First-principles data

formula & symmetry & case & method & theoretical minimum direct energy gap [eV] & experiment \\
\hline
orthorhombic Zn3BeS2Se2 & Cmm2 & -0.5% (001) biaxial strain & GLLB-SC & 3.571 & - \\
tetragonal ordered Cd0.8Zn0.2Se0.2Te0.8 & I-4m2 & -1.5% (001) biaxial strain & GGA-PBEsol & 0.561 & - \\
monoclinic PtCaAs2O8 & C2/m & +2% biaxial strain in (001), no Poisson relaxation & vdW-DF3-opt1 & 1.499 & - \\
hexagonal BN & - & +0.75% axial strain in the [1-100] direction & QSGW & 7.374 & BN (hexagonal (layered), P63/mmc): smallest direct gap 6.42 eV (film, 300 K, photocurrent excitation spectroscopy) \\
MgZnO2 & P-6m2 & at 8 GPa & GLLB-SC & 3.990 & MgZnO2 (alloy, P63mc): band gap 4.5 eV (film) \\
monoclinic SrC2 & C2/m & - & HSE & 3.994 & - \\
tetragonal CdBeSi2As4 & I-4 & - & HSE & 1.877 & - \\
Na2TlInI4 & P2/m & - & HSE & 3.099 & - \\
alpha-quartz SiO2 & P3221 & at 12 GPa & HSE & 8.648 & SiO2 (P42/mnm) at ambient pressure: optical gap 8.75 eV (single crystal, 290 K, optical absorption threshold) \\
tetragonal AlB3N4 & P-4m2 & +2.4% (001) biaxial strain & HSE & 4.622 & - \\
rhombohedral TlBiF6 & R-3 & - & TASK & 4.000 & - \\
tetragonal GaCuCl4 & I-4 & -2% (001) biaxial strain & DFT-LDA & 1.974 & - \\